4H-ZnS(11-20) surface, 7.6 Å thick film by PBE0 => calculated lowest direct bandgap 4.589 eV; vs measured: bulk ZnS (4H, P63mc): band gap 3.85 eV
Ruddlesden-Popper Ba2PbO4 (space group I4/mmm), (001) surface, 20.1 Å film by r2SCAN => calculated lowest direct bandgap 1.550 eV
ordered GaSe0.75S0.25 (space group No. 8), ultrathin sheet, 4 layers thick by HSE06@PBE => calculated lowest direct bandgap 2.084 eV
Mg3Zn2HgO6 (space group C2) by PBE0+D4 => calculated lowest direct bandgap 3.183 eV
In2AlAs3 (space group P3m1), (11-20) surface, 8.4 Å film by PBEsol => calculated lowest direct bandgap 1.134 eV
cubic Ag2O (space group Pn-3m), (111) surface, 8.1 Å film by HSE06 => calculated lowest direct bandgap 1.529 eV; vs measured: bulk Ag2O (Pn-3m): band gap 1.4 eV (direct, approximate)
zinc-blende CdSe(1 1 0) surface, 8.8 Å thick film by HSE06@PBE => calculated lowest direct bandgap 2.062 eV; vs measured: bulk CdSe (sphalerite, F-43m): band gap 1.7 eV (300 K, direct)
AgBa2Sb (space group No. 225) by PBE+D3(BJ) => calculated lowest direct bandgap 0.575 eV
orthorhombic CaCl2(0 1 0) surface (space group No. 58), 9.6 Å thick film by HSE06@PBE => calculated lowest direct bandgap 6.781 eV; vs measured: bulk CaCl2 (Pnnm): band gap 10.5 eV (single crystal, XPS and quantum yield)
ZnTe(1 1 0) surface (space group No. 216), 8.7 Å thick film by HSE06 => calculated lowest direct bandgap 2.623 eV; vs measured: bulk ZnTe (F-43m): band gap 2.26 eV
AlSc2N3 (space group No. 36) by PBEsol => calculated lowest direct bandgap 0.707 eV
gudmundite (FeSbS), (0 1 0) facet, 5.8 Å thick film by PBE (remark: doubtful) => calculated lowest direct bandgap 0.282 eV